formula; space group; system; functional; remark; result; measured
Cs6Te2SeS; P3; -; HSE06; -; "ρ 4.014 g cm⁻³; average nearest-neighbour interatomic distance 3.374 Å; unit-cell edge length a 9.629 Å; length of lattice vector c 5.995 Å; average distance from the Cs site to its first coordination shell 4.138 Å"; -
MgCdZnSe3; P1; -; r2SCAN; -; "ρ 4.704 g cm⁻³; average nearest-neighbour interatomic distance 2.508 Å; unit-cell edge length a 7.220 Å; b-axis lattice constant 7.234 Å; length of lattice vector c 7.250 Å; mean separation ⟨d⟩ between magnesium and its 4 closest neighbors 2.570 Å"; -
WPt; Pmma; -; r2SCAN; -; "ρ 20.55 g cm⁻³; average nearest-neighbour interatomic distance 2.743 Å; unit-cell edge length a 4.492 Å; b-axis lattice constant 2.743 Å; length of lattice vector c 4.968 Å; average W-site bond length (12 nearest neighbors) 2.788 Å"; -
HfSiC2; Pmn21; -; r2SCAN; -; "ρ 8.389 g cm⁻³; average nearest-neighbour interatomic distance 1.948 Å; unit-cell edge length a 3.290 Å; b-axis lattice constant 7.955 Å; length of lattice vector c 3.488 Å; average Hf-site bond length (4 nearest neighbors) 2.293 Å"; -
KLi2Sb; Fm-3m; -; PBEsol; -; "ρ 3.204 g cm⁻³; average nearest-neighbour interatomic distance 3.087 Å; unit-cell edge length a 7.128 Å; average K-site bond length (8 nearest neighbors) 3.087 Å"; -
Zr2PdN; R-3m; -; r2SCAN; -; "ρ 7.971 g cm⁻³; average nearest-neighbour interatomic distance 2.422 Å; unit-cell edge length a 3.223 Å; length of lattice vector c 21.04 Å; average Zr-site bond length (3 nearest neighbors) 2.264 Å"; -
Si; Ia-3; -1.6% biaxial strain in the (001) plane; r2SCAN; -; "ρ 2.610 g cm⁻³; average nearest-neighbour interatomic distance 2.309 Å; shortest Si nearest-neighbour distance 2.309 Å; longest Si bond length in the first coordination shell 2.381 Å; perpendicular strain ε⊥ along the (001) normal 0.658 %"; Si (Si-III (gamma), cubic, Ia-3): density 2.559 g/cm³ (metastable, after pressure release)
NiAs-type NiSb; -; -; r2SCAN; -; "ρ 8.752 g cm⁻³; average nearest-neighbour interatomic distance 2.584 Å; unit-cell edge length a 3.928 Å; length of lattice vector c 5.125 Å; average Sb-site bond length (6 nearest neighbors) 2.605 Å"; density 8.74 g/cm³ (hexagonal, 298 K), a = 3.942, c = 5.155 Å (NiAs type)
SrMgS2O8; P-3m1; -; HSE06; -; "ρ 3.189 g cm⁻³; average nearest-neighbour interatomic distance 1.612 Å; unit-cell edge length a 5.107 Å; length of lattice vector c 7.007 Å; average Sr-site bond length (6 nearest neighbors) 2.685 Å"; -
La4CdNiO4; Cmmm; -; r2SCAN; -; "ρ 6.029 g cm⁻³; average nearest-neighbour interatomic distance 2.609 Å; unit-cell edge length a 5.807 Å; b-axis lattice constant 12.95 Å; length of lattice vector c 5.793 Å; mean separation ⟨d⟩ between cadmium and its 22 closest neighbors 3.830 Å"; -
LiGaSe2; I-42d; -; HSE06; -; "ρ 4.160 g cm⁻³; average nearest-neighbour interatomic distance 2.450 Å; unit-cell edge length a 5.870 Å; length of lattice vector c 10.87 Å; mean separation ⟨d⟩ between selenium and its 4 closest neighbors 2.482 Å"; "a = 5.861, c = 10.728 Å (powder X-ray diffraction); LiGaSe2 (Pna21): density 4.24 g/cm³ (single crystal, calculated from X-ray cell)"
Ge2Nb2O7; C2/m; -; r2SCAN; -; "ρ 5.248 g cm⁻³; length of lattice vector c 5.277 Å; β (conventional cell) 91.50 degrees; average Ge-site bond length (4 nearest neighbors) 2.103 Å"; -
RbSi; P3m1; -; r2SCAN+D3(BJ); -; "ρ 2.604 g cm⁻³; average nearest-neighbour interatomic distance 2.920 Å; unit-cell edge length a 3.985 Å; length of lattice vector c 10.53 Å; average distance from the Rb site to its first coordination shell 3.504 Å"; -
Sc2LaSi6; P6/mmm; -; PBEsol; -; "ρ 4.075 g cm⁻³; average nearest-neighbour interatomic distance 2.509 Å; unit-cell edge length a 7.056 Å; length of lattice vector c 3.755 Å; average Sc-site bond length (12 nearest neighbors) 2.992 Å"; -
BaPd2Al3; P6/mmm; -; r2SCAN; -; "ρ 5.944 g cm⁻³; average nearest-neighbour interatomic distance 2.772 Å; unit-cell edge length a 5.812 Å; length of lattice vector c 4.118 Å; average Pd-site bond length (6 nearest neighbors) 2.656 Å"; -
Sr2OsRuFe2Si4; C222; -; r2SCAN; not the ground state; "ρ 6.497 g cm⁻³; average nearest-neighbour interatomic distance 2.544 Å; unit-cell edge length a 5.705 Å; b-axis lattice constant 10.86 Å; length of lattice vector c 5.700 Å; average Os-site bond length (4 nearest neighbors) 2.384 Å"; -
Pb2SeTe; I-42d; -; r2SCAN; -; "ρ 5.866 g cm⁻³; average nearest-neighbour interatomic distance 3.011 Å; unit-cell edge length a 7.046 Å; length of lattice vector c 14.16 Å; average Pb-site bond length (4 nearest neighbors) 3.059 Å"; -
MgScAlO4; Imma; -; HSE06; -; "ρ 3.564 g cm⁻³; average nearest-neighbour interatomic distance 1.958 Å; unit-cell edge length a 5.856 Å; b-axis lattice constant 6.060 Å; length of lattice vector c 8.415 Å; average Sc-site bond length (6 nearest neighbors) 2.076 Å"; -
Au2Br3Cl; Pm; at 8 GPa; r2SCAN+D3(BJ); -; "ρ 8.686 g cm⁻³; average nearest-neighbour interatomic distance 2.505 Å; shortest Br nearest-neighbour distance 2.527 Å; longest Br bond length in the first coordination shell 2.544 Å; relative volume change -23.90 %"; -
Sr2Zn; I4/mmm; -; r2SCAN; -; "ρ 3.567 g cm⁻³; average nearest-neighbour interatomic distance 3.358 Å; unit-cell edge length a 3.952 Å; length of lattice vector c 14.35 Å; average Zn-site bond length (8 nearest neighbors) 3.358 Å"; -
SrAu2O4; I4_1/a; -; r2SCAN; -; "ρ 9.216 g cm⁻³; average nearest-neighbour interatomic distance 2.093 Å; unit-cell edge length a 6.212 Å; length of lattice vector c 10.19 Å; average Sr-site bond length (8 nearest neighbors) 2.623 Å"; a = 6.183, c = 10.17 Å (powder X-ray diffraction)
BSe; P-3m1; -; r2SCAN+rVV10; -; "ρ 4.524 g cm⁻³; average nearest-neighbour interatomic distance 1.888 Å; unit-cell edge length a 3.258 Å; length of lattice vector c 7.169 Å; smallest separation between any boron atom and another atom 1.682 Å"; -
NbRu2; P6_3/mmc; -; r2SCAN; -; "ρ 10.94 g cm⁻³; average nearest-neighbour interatomic distance 2.676 Å; unit-cell edge length a 2.776 Å; length of lattice vector c 13.42 Å; average Nb-site bond length (12 nearest neighbors) 2.796 Å"; -
Ba2MnO3; Immm; -; r2SCAN; -; "ρ 6.083 g cm⁻³; average nearest-neighbour interatomic distance 2.214 Å; unit-cell edge length a 3.902 Å; b-axis lattice constant 3.998 Å; length of lattice vector c 13.21 Å; average Ba-site bond length (7 nearest neighbors) 2.772 Å"; -